Simulation summary

According to SevenNet-l3i5 (machine-learned potential), GdInGa2O6 (space group Cm) (remark: without LO-TO splitting) has a top zone-centre optical mode of 642 cm⁻¹.
According to MACE-MPA-0 (machine-learned potential), Pb3GeTeSe3 (space group Cm) (remark: without LO-TO splitting) has a top zone-centre optical mode of 159 cm⁻¹.
According to optB88-vdW, ordered RuGe0.25Si0.75 (space group R3) (remark: without LO-TO splitting) has a top zone-centre optical mode of 422 cm⁻¹.
At the PET-OMat-S (machine-learned potential) level, InAg2Mg (space group Fm-3m) (remark: without LO-TO splitting) shows a top zone-centre optical mode of 187 cm⁻¹.
According to DFT-PBEsol, CaNa2OF2 (space group P4/mmm) ((001) in-plane biaxial strain of -0.5%) (remark: without LO-TO splitting) has a top zone-centre optical mode of 396 cm⁻¹.
According to MACE-MPA-0+D3(BJ) (machine-learned potential), ordered PbZr0.5Hf0.5O3 (space group P4mm) (remark: without LO-TO splitting) has a top zone-centre optical mode of 748 cm⁻¹.
According to DFT-PBEsol, ordered Ga0.25Al0.75N (space group P3m1) (remark: without LO-TO splitting) has a top zone-centre optical mode of 806 cm⁻¹.
According to DFT (LDA), InCr2 (space group I4/mmm) (remark: without LO-TO splitting) has a top zone-centre optical mode of 355 cm⁻¹.
According to DFT-r2SCAN, AlInSc4N6 (space group C2/m) (under uniaxial strain of +1% in the [001] direction) (remark: without LO-TO splitting) has a top zone-centre optical mode of 689 cm⁻¹.
According to MACE-MPA-0 (machine-learned potential), W2MoSi6 (space group C2/m) (-0.5% biaxial strain in the (010) plane) (remark: without LO-TO splitting) has a top zone-centre optical mode of 405 cm⁻¹.
At the DFT-PBE level, zinc-blende ZnS (biaxially strained by +2.4% in the (001) plane, cell otherwise fixed) (remark: without LO-TO splitting) shows a top zone-centre optical mode of 237 cm⁻¹. Experiment gives unstrained ZnS (F-43m) a highest zone-centre phonon of 278 cm⁻¹ (at 16 K, by Raman scattering).
According to DFT-PBEsol, CsCl-type RbI (space group Pm-3m) ((001) in-plane biaxial strain of +1%) (remark: without LO-TO splitting) has a top zone-centre optical mode of 60 cm⁻¹. Experimentally, RbI (Fm-3m) has a highest zone-centre phonon of 76 cm⁻¹ (film, far-infrared transmission).
At the DFT-PBEsol level, MgCs3Cl5 (space group I4/mcm) (remark: without LO-TO splitting) shows a top zone-centre optical mode of 383 cm⁻¹.
At the DFT-r2SCAN level, a freestanding sheet of Bi2S3 (both in-plane lattice constants changed by +1%) (remark: without LO-TO splitting) shows a top zone-centre optical mode of 294 cm⁻¹.
At the DFT-PBEsol level, rutile SnO2 ((001) in-plane biaxial strain of +1%) (remark: without LO-TO splitting) shows a top zone-centre optical mode of 720 cm⁻¹. In the lab, unstrained SnO2 (rutile, P42/mnm) shows a highest zone-centre phonon of 779.5 cm⁻¹ (powder, 80 K, Raman spectroscopy).
At the MACE-MPA-0 (machine-learned potential) level, MnAu2GeS4 (space group I-42m) (remark: without LO-TO splitting) shows a top zone-centre optical mode of 294 cm⁻¹.
According to DFT-r2SCAN, Ti2Ag (space group I4/mmm) (+3% uniaxial strain along [110]) (remark: without LO-TO splitting) has a top zone-centre optical mode of 296 cm⁻¹.
According to DFT-PBEsol, BeGeP2 (space group I-42d) (under uniaxial strain of +1.5% in the [001] direction) (remark: without LO-TO splitting) has a top zone-centre optical mode of 610 cm⁻¹.
At the MACE-MPA-0+D3(BJ) (machine-learned potential) level, CrIn2O6 (space group P-31m) (under uniaxial strain of -3% in the [0001] direction) (remark: without LO-TO splitting) shows a top zone-centre optical mode of 581 cm⁻¹.
According to PBE+D3, a freestanding sheet of BiTeCl (ε = +1.6% along the shortest lattice translation, zero transverse strain) (remark: without LO-TO splitting) has a top zone-centre optical mode of 186 cm⁻¹.
According to MACE-MPA-0 (machine-learned potential), Sr2ZrHfO6 (space group Amm2) (remark: without LO-TO splitting) has a top zone-centre optical mode of 783 cm⁻¹.
According to DFT-PBEsol, AlNbO4 (space group P-4m2) (remark: without LO-TO splitting) has a top zone-centre optical mode of 731 cm⁻¹.
At the SevenNet-l3i5 (machine-learned potential) level, RuPbO3Te (space group Amm2) (remark: without LO-TO splitting) shows a top zone-centre optical mode of 550 cm⁻¹.
At the PET-MAD-S 1.6 (machine-learned potential) level, ordered Cd0.5Zn0.5Se0.5Te0.5 (space group R3m) (under uniaxial strain of +1% in the [1-100] direction) (remark: without LO-TO splitting) shows a top zone-centre optical mode of 203 cm⁻¹.